The (001) surface of Ru2Rh in C2/c (10.6 Å film) was studied in LDA, where its computed electronic band gap equals 0.00 eV.
Within PBE, the (110) orthorhombic Ti$_{2}$ZnSi surface in Pmmm (slab thickness = 8.9 Å) is found to have a computed electronic band gap of 0.00 eV.
The (010) surface of orthorhombic bismuth selenochloride (BiSeCl) in Pnma (slab thickness = 4.2 Å) was studied in PBE, where its computed electronic band gap equals 2.31 eV.
Experiment gives bulk HfO2 (phase not stated) a band gap of 6.07 eV. The (100) surface of HfO2 in P42/nmc (5.4 Å film) was studied in PBEsol, where its computed electronic band gap equals 2.56 eV.
Within HSE06, monoclinic MgMnS$_{2}$ in Cm (remark: not the ground state) is found to have a computed electronic band gap of 2.32 eV.
the (11$\bar{2}$0) rhombohedral Hf$_{4}$C$_{3}$N surface in R$\bar{3}$m (slab thickness = 6.5 Å) was studied in PBEsol, where its computed electronic band gap equals 0.00 eV.
In the lab, Ga0.8In0.2As (alloy, F-43m) shows a band gap of 1.13 eV (film, 300 K, direct; epitaxial single crystal on (100) GaAs, n = 1e17-1e18 cm-3, electroreflectance). Within PBEsol, tetragonal Ga$_{4}$InAs$_{5}$ in I$\bar{4}$ is found to have a computed electronic band gap of 0.20 eV.
cubic Cu$_{4}$Br$_{3}$Cl in P$\bar{4}$3m was studied in HSEsol, where its computed electronic band gap equals 2.15 eV.
The (100) surface of TiNbP2 in Imm2 (8.3 Å film) was studied in PBEsol, where its computed electronic band gap equals 0.00 eV.
When bulk LaNiBN (P4/nmm) is measured, the band gap is 0 eV (a metal, no gap). The (100) surface of LaNiBN in P4/nmm (7.4 Å film) was studied in r2SCAN, where its computed electronic band gap equals 0.00 eV.
Within LDA, tetragonal In$_{2}$AlGaSb$_{4}$ in I$\bar{4}$2m is found to have a computed electronic band gap of 0.19 eV.
In2CO in P3m1 was studied in HSE06, where its computed electronic band gap equals 0.00 eV.
In the lab, bulk LiSi2N3 (Cmc21) shows a band gap of 6.4 eV (powder). The (110) surface of LiSi2N3 in Cmc21 (4.6 Å film) was studied in PBE0@PBE, where its computed electronic band gap equals 5.26 eV.
Within revPBE, orthorhombic CoNiCu in Imm2 is found to have a computed electronic band gap of 0.00 eV.
Within HSE06@PBE, triclinic MgSnZn$_{2}$O$_{4}$ in P1 is found to have a computed electronic band gap of 1.93 eV.
TaNbW2S5O3 in Cm was studied in r2SCAN, where its computed electronic band gap equals 0.00 eV.
Within PBE, tetragonal Ti$_{2}$SnSiO$_{8}$ in I$\bar{4}$m2 is found to have a computed electronic band gap of 2.23 eV.
triclinic Mg$_{4}$SnGeSi$_{2}$N$_{8}$ in P1 was studied in PBEsol, where its computed electronic band gap equals 2.76 eV.
Measurements on bulk MgB2 (P6/mmm) find a band gap of 0 eV (a metal, no gap). The (11-20) surface of AlB2-type MgB2 in P6/mmm (6.2 Å film) was studied in PBEsol, where its computed electronic band gap equals 0.00 eV.
In the lab, bulk LaC2 (tI6 (CaC2 type), I4/mmm) shows a band gap of 0 eV (a metal, no gap). the (100) tetragonal lanthanum dicarbide surface in I4/mmm (slab thickness = 7.8 Å) was studied in PBEsol, where its computed electronic band gap equals 0.00 eV.
Within PBEsol, the (010) triclinic ReSb$_{4}$ surface in P$\bar{1}$ (slab thickness = 12.9 Å) is found to have a computed electronic band gap of 0.00 eV.
A (110) film of CoTi (about 8 Å thick, with Al for the outermost Ti) was studied in LDA, where its computed electronic band gap equals 0.00 eV.
In the lab, SnO2 (rutile, P42/mnm) shows a band gap of 3.59 eV (direct forbidden). Within HSEsol, trigonal stannic oxide (SnO$_{2}$) in P3$_{2}$21 is found to have a computed electronic band gap of 3.33 eV.
MoSiC2 in P63mc was studied in PBE, where its computed electronic band gap equals 0.00 eV.
Within r²SCAN+D3(BJ), monoclinic W$_{2}$MoS$_{3}$Se$_{3}$ in Cm is found to have a computed electronic band gap of 1.11 eV.
Measurements on ZnS (P63mc) find a band gap of 3.91 eV (2H, 2 K, gap at Gamma). Within HSE06@PBE, wurtzite zinc sulphide is found to have a computed electronic band gap of 3.20 eV.
monoclinic Hf$_{5}$N$_{5}$O$_{2}$ in C2/m was studied in SCAN, where its computed electronic band gap equals 0.00 eV.
In the lab, bulk Sn3N4 (γ, spinel, Fd-3m) shows a band gap of 1.55 eV. the (0001) beta-tin(IV) nitride surface (slab thickness = 8.6 Å) was studied in HSEsol, where its computed electronic band gap equals 0.95 eV.
orthorhombic Ti$_{2}$NbVO$_{8}$ in C222 was studied in r²SCAN+rVV10, where its computed electronic band gap equals 0.00 eV.
Within HSE06@PBE, rhombohedral Ga$_{2}$AlInS$_{6}$ in R3 is found to have a computed electronic band gap of 2.04 eV.
Within HSE06@PBE, a sheet of W2SSe3 in P2/m (2 layers) is found to have a computed electronic band gap of 1.80 eV.
Measurements on BeSe (F-43m) find a band gap of 4.0 eV. Within HSE06@PBE, zinc blende beryllium selenide is found to have a computed electronic band gap of 3.40 eV.